Simulation summary

When Mg2AsCl in P3m1 ((0001) in-plane biaxial strain of -1.2%) is calculated with HSE06@PBE, the calculated min. direct gap is 1.909 eV.

When Al2S3 (aluminum sulfide) in Cc (at the lattice parameters of Ga2S3) is calculated with PBE+D3(BJ), the calculated min. direct gap is 2.930 eV. Experimentally, unstrained Al2S3 (P61) has a band gap of 4.1 eV.

When YSiGeNbS8 in I-4m2 ((001) in-plane biaxial strain of -2%) is calculated with HSE06@PBE, the calculated min. direct gap is 1.953 eV.

When BiSbS3 in R3m is calculated with HSE06@PBE, the calculated min. direct gap is 0.814 eV.

We ran r²SCAN+D3(BJ) on Sn3MgO4 in P4mm and found that its calculated min. direct gap is 2.117 eV.

We ran PBE on TiSnBa2O6 in P4/mmm ((001) in-plane biaxial strain of +1.6%) and found that its calculated min. direct gap is 2.384 eV.

When BiScO2Te in I4mm ((110) in-plane biaxial strain of -3%) is calculated with r²SCAN0, the calculated min. direct gap is 3.340 eV.

When GaAlN2 in P4/mmm (+1% [110] uniaxial strain, lateral dimensions fixed) is calculated with PBEsol, the calculated min. direct gap is 2.047 eV.

We ran HSE06 on an atomically thin sheet of Sb2OS2 (antimony oxysulfide) (uniaxial ΔL/L0 = +2.4% along the in-plane direction orthogonal to a shortest lattice vector) and found that its calculated min. direct gap is 2.865 eV.

We ran PBE on Zn5Mg3O8 in P3m1 (under +4.5% shear between [11-20] and [0001]) and found that its calculated min. direct gap is 1.285 eV.

When HfCa4N4 in P-1 ((100) in-plane biaxial strain of -1%) is calculated with PBE0@PBE, the calculated min. direct gap is 3.068 eV.

When tetragonal PbTiO3 in P4mm (+2% biaxial strain in the (001) plane, other dimensions held) is calculated with B3LYP, the calculated min. direct gap is 3.786 eV.

We ran HSE06@PBE on Ba2YGaTe5 in Cmc21 (-3.6% uniaxial strain along [001]) and found that its calculated min. direct gap is 0.867 eV. Measurements on unstrained Ba2YGaTe5 (Cmc21) find a band gap of 1.08 eV (powder, diffuse reflectance).

We ran HSE06@PBE on an atomically thin sheet of HfSSe and found that its calculated min. direct gap is 2.584 eV.

We ran HSE06@PBE on YAlO3 (yttrium orthoaluminate) in Imma ((001) in-plane biaxial strain of -2%) and found that its calculated min. direct gap is 6.154 eV.

We ran PBE on Mo3WTe8 in Imm2 and found that its calculated min. direct gap is 0.903 eV.